DFT results

Compound	Space group	System	Theory	Remark	Result	expt.
Al4N3F3	C2	(100) surface plane, 4.1 Å film	PET-MAD-S 1.6 (machine-learned potential)	-	surface energy 2.06 J/m2	-
Sn2Ge5Si	R3m	neutral Ge-on-Sn antisite (next to 4 Ge), 32-atom cell, from the pure elements	r2SCAN meta-GGA	-	formation energy -0.13 eV	-
trigonal K2GeF6	-	(10-10) surface plane, 9.7 Å film	RPBE	-	ionization energy 6.98 eV	-
NaCl-type BaSe	-	(001) surface plane, 6.6 Å film	GGA-PBEsol	-	surface energy 0.32 J/m2	-
VNbAs2Br2	Cm	2D sheet, 2 layers	PBE+D3(BJ)	-	calculated band gap 0.00 eV	-
AuI	P42/ncm	-	r2SCAN+rVV10	-	hole mass (harmonic mean over directions) 0.518 m_e	-
OsRu3B8	Amm2	neutral N interstitial, 36-atom cell	DFT-LDA	-	largest shift of a host atom 0.495 Å	-
K2CaC2O6	R-3m	V_K× center, 33-atom cell, from the pure elements	DFT-LDA	doubtful: it includes the strain energy of another functional's geometry	formation energy 4.33 eV	-
RuCuAl4	R-3m	neutral Cu-on-Ru antisite, 24-atom cell, from the pure elements	GGA-PBEsol	doubtful: it includes the strain energy of another functional's geometry	formation energy 0.36 eV	-
TaNbCN	Imm2	(100) surface plane, 4.5 Å film	PET-MAD-S 1.6 (machine-learned potential)	-	surface energy 3.27 J/m2	-
NiCoSi4	R-3m	Cu_Ni center, 1 in 4	GGA-PBE	-	substitution energy 1.69 eV	-
AlAs	Cmc21	Ga substituting for Al, under -1% of biaxial strain in the (10-10) plane, 1 in 16	GGA-PBEsol	-	lattice constant a 3.971 Å; lattice constant b 6.985 Å; lattice constant c 6.527 Å; mean distance from the doped site to its 4 nearest neighbours 2.447 Å; change in volume per atom -0.043 %	-
cubic BAs	-	-	GFN1-xTB (tight binding)	-	volume 13.1 Å³/atom	volume = 13.63 Å³/atom (diffraction)
MoVS4	Pmma	-	r2SCAN meta-GGA	doubtful	density of states within about 0.4 eV of the Fermi level 0.443 states/eV per atom	-
Mg2ZnO3	P21/m	(100) surface plane, 15.3 Å film	DFT-LDA	-	mean distance to the nearest neighbour 2.006 Å; distance between the film's outermost nuclei 14.29 Å; shortest distance between two atoms 1.879 Å	-
NiFe	R-3m	(10-10) surface plane, 5.7 Å film	GGA-PBE	-	net magnetic moment 1.74 μB/atom	-